At the DFT-PBE level, alpha-sodium aluminate [R$\bar{3}$m, no. 166] (under +1.2% of biaxial strain in the (0001) plane (on the ordered crystal's own axes)) shows a lattice constant a of 2.935 Å and a lattice constant c of 16.07 Å. Measurements on unstrained NaAlO2 (α-NaFeO2 type, R-3m) find a = 2.868, c = 15.88 Å.

At the DFT-PBE level, substitutional Ag on the Mg site in CaMgF$_{4}$ [Cmmm, no. 65] (1 in 4) shows a lattice constant a of 6.982 Å, a lattice constant b of 7.161 Å, a lattice constant c of 3.436 Å, a mean distance from the doped site to its 6 nearest neighbours of 2.299 Å and a change in volume per atom of 3.671 %.

At the DFT-r2SCAN level, KNaSe [F$\bar{4}$3m, no. 216] shows a lattice constant a of 7.295 Å, a density of 2.414 g/cm³, a mean distance to the nearest neighbour of 3.159 Å and a mean distance from K to its 4 nearest neighbours of 3.159 Å.

At the DFT-PBE level, C substituting for N in WC-type VN [P-6m2] (25% C) shows a lattice constant a of 2.764 Å, a lattice constant c of 2.646 Å, a mean distance from the doped site to its 6 nearest neighbours of 2.072 Å and a change in volume per atom of 1.781 %.

According to DFT-r2SCAN, substitutional Zn on the Pd site in La$_{3}$Pd$_{3}$As$_{4}$ [I$\bar{4}$3d, no. 220] (16.7% Zn) has a lattice constant a of 9.643 Å, a mean distance from the doped site to its 8 nearest neighbours of 2.806 Å and a change in volume per atom of 0.129 %.

At the rev-vdW-DF2 level, substitutional I on the Se site in CrSe$_{2}$ (chromium diselenide) [P6$_{3}$/mmc, no. 194] (under +1% of biaxial strain in the (0001) plane, 25% I) shows a lattice constant a of 3.227 Å, a lattice constant c of 13.16 Å, a mean distance from the doped site to its 3 nearest neighbours of 2.684 Å and a change in volume per atom of 3.751 %.

At the DFT (LDA) level, substitutional Ti on the Al site (next to 4 P) in Al$_{3}$P$_{2}$As [I$\bar{4}$m2, no. 119] (1 in 15) shows a lattice constant a of 3.902 Å, a lattice constant c of 16.49 Å, a mean distance from the doped site to its 4 nearest neighbours of 2.401 Å and a change in volume per atom of 0.501 %.

At the PBE+D3(BJ) level, substitutional B on the Ge site in BeGeS$_{3}$ [R3m, no. 160] (1 in 7) shows a lattice constant a of 3.410 Å, a lattice constant c of 27.82 Å, a mean distance from the doped site to its 6 nearest neighbours of 2.638 Å and a change in volume per atom of 0.514 %.

According to DFT-PBEsol, ordered RuGa$_{0.5}$Al$_{0.5}$ [P4/mmm, no. 123] has a lattice constant a of 2.984 Å, a lattice constant c of 5.961 Å, a density of 9.347 g/cm³, a mean distance to the nearest neighbour of 2.582 Å and a shortest distance between two atoms of 2.580 Å.

At the DFT-r2SCAN level, In$_{3}$AsSb$_{2}$ [Imm2, no. 44] shows a lattice constant a of 4.535 Å, a lattice constant b of 13.60 Å, a lattice constant c of 6.399 Å, a density of 5.577 g/cm³, a mean distance to the nearest neighbour of 2.715 Å and a shortest distance between two atoms of 2.652 Å.

According to DFT-PBEsol, La$_{4}$O$_{4}$TeSe [P2/m, no. 10] has a lattice constant a of 7.301 Å, a lattice constant b of 4.071 Å, a lattice constant c of 7.065 Å, a density of 6.533 g/cm³, a mean distance to the nearest neighbour of 2.538 Å and a mean distance from Te to its 6 nearest neighbours of 3.214 Å.

At the DFT-r2SCAN level, HgCd$_{2}$STe$_{2}$ [P3m1, no. 156] shows a lattice constant a of 4.487 Å and a lattice constant c of 10.98 Å.

According to DFT-PBEsol, ordered Sn$_{0.5}$Si$_{0.5}$O$_{2}$ [P$\bar{4}$2$_{1}$m, no. 113] has a lattice constant a of 4.471 Å and a lattice constant c of 5.938 Å.

According to DFT-PBE, spinel trinickel tetrasulfide has a lattice constant a of 9.457 Å. Experiment gives Ni3S4 (Fd-3m) a = 9.48 Å.

According to r²SCAN+D3(BJ), substitutional Sb on the Te site in ordered HfS$_{0.5}$SeTe$_{0.5}$ [P3m1, no. 156] (1 in 4) has a lattice constant a of 3.742 Å, a lattice constant c of 12.69 Å, a mean distance from the doped site to its 3 nearest neighbours of 2.928 Å and a change in volume per atom of -0.652 %.

At the DFT-PBE level, IrNiSi2 [Pmm2] shows a lattice constant a of 2.914 Å, a lattice constant b of 3.543 Å and a lattice constant c of 14.93 Å.

At the DFT-r2SCAN level, Au substituting for Pt (next to 9 Pt and 3 Ru) in Ru5Pt3 [P-6m2] (16.7% Au) shows a lattice constant a of 2.733 Å, a lattice constant c of 17.81 Å, a mean distance from the doped site to its 12 nearest neighbours of 2.826 Å and a change in volume per atom of 0.918 %.

According to DFT-PBEsol, In$_{2}$Cu [Fm$\bar{3}$m, no. 225] has a lattice constant a of 6.261 Å.

At the DFT (LDA) level, NiCu$_{3}$ [R$\bar{3}$m, no. 166] shows a lattice constant a of 2.464 Å, a lattice constant c of 24.22 Å, a density of 9.749 g/cm³, a mean distance to the nearest neighbour of 2.454 Å and a shortest distance between two atoms of 2.451 Å.

According to DFT-PBEsol, In$_{2}$Al$_{2}$N$_{3}$P [Cm, no. 8] has a lattice constant a of 12.70 Å, a lattice constant b of 3.501 Å and a lattice constant c of 6.020 Å.

At the DFT-r2SCAN level, ordered Ge$_{0.75}$Si$_{0.25}$ [P$\bar{6}$m2, no. 187] shows a lattice constant a of 3.958 Å and a lattice constant c of 12.98 Å.

At the DFT-r2SCAN level, substitutional Hf on the Y site in YAuGe [Cmc2$_{1}$, no. 36] (1 in 8) shows a lattice constant a of 4.425 Å, a lattice constant b of 7.650 Å, a lattice constant c of 7.294 Å, a mean distance from the doped site to its 14 nearest neighbours of 3.181 Å and a change in volume per atom of -1.692 %.

At the DFT-PBEsol level, a sheet of HfSnS2Se2 shows a lattice constant a of 3.667 Å, a lattice constant b of 6.509 Å, a mean distance to the nearest neighbour of 2.597 Å, a height between the outermost atoms of 3.224 Å, a mean distance from Hf to its 6 nearest neighbours of 2.595 Å and a mean distance from Sn to its 6 nearest neighbours of 2.658 Å.

At the DFT-r2SCAN level, ordered Ga$_{0.4}$Al$_{0.6}$P$_{0.2}$Sb$_{0.8}$ [Cm, no. 8] shows a lattice constant a of 7.377 Å, a lattice constant b of 4.259 Å and a lattice constant c of 17.57 Å.

At the DFT-PBEsol level, a (010) film of TiAl2 (about 12 Å thick) shows a lattice constant a of 3.905 Å, a lattice constant b of 3.973 Å, a mean distance to the nearest neighbour of 2.708 Å and a height between the outermost atoms of 10.25 Å.

At the DFT-PBEsol level, substitutional Te on the P site in zinc blende gallium phosphide [F$\bar{4}$3m, no. 216] (1 in 16) shows a lattice constant a of 5.473 Å, a mean distance from the doped site to its 4 nearest neighbours of 2.650 Å and a change in volume per atom of 2.178 %.

At the DFT-PBEsol level, substitutional Ge on the Ga site (site 2 of 3) in ordered Ga$_{0.6}$Al$_{0.4}$Sb [Cm, no. 8] (1 in 9) shows a lattice constant a of 7.576 Å, a lattice constant b of 4.368 Å, a lattice constant c of 17.79 Å, a mean distance from the doped site to its 4 nearest neighbours of 2.705 Å and a change in volume per atom of 0.953 %.

According to DFT-PBEsol, ZrCoBi [F-43m] has a lattice constant a of 6.140 Å, a density of 10.30 g/cm³, a mean distance to the nearest neighbour of 2.659 Å and a shortest distance between two atoms of 2.659 Å. When ZrCoBi (F-43m) is measured, a = 6.174 Å (polycrystal, X-ray diffraction).

According to DFT-PBE, substitutional Se on the As site (8-fold site) in CsCu$_{4}$As$_{3}$ [P4/mmm, no. 123] (1 in 12) has a lattice constant a of 4.118 Å, a lattice constant c of 10.20 Å, a mean distance from the doped site to its 8 nearest neighbours of 2.601 Å and a change in volume per atom of 0.638 %.

At the DFT-PBE level, double perovskite Ba$_{2}$ZnMoO$_{6}$ shows a lattice constant a of 8.180 Å, a density of 6.456 g/cm³, a mean distance to the nearest neighbour of 2.150 Å and a shortest distance between two atoms of 1.938 Å. In the lab, it shows a = 8.103 Å.

According to DFT-PBE, CuAl2-type chromium diantimonide [I4/mcm, no. 140] has a lattice constant a of 6.517 Å, a lattice constant c of 5.752 Å, a density of 8.034 g/cm³, a mean distance to the nearest neighbour of 2.842 Å and a shortest distance between two atoms of 2.842 Å. In the lab, CrSb2 (loellingite, Pnnm) shows a density of 7.25 g/cm³ (80 K).

According to DFT-PBE, BeGePAs [R3m, no. 160] has a lattice constant a of 3.784 Å, a lattice constant c of 18.34 Å, a density of 4.107 g/cm³, a mean distance to the nearest neighbour of 2.257 Å and a shortest distance between two atoms of 2.188 Å.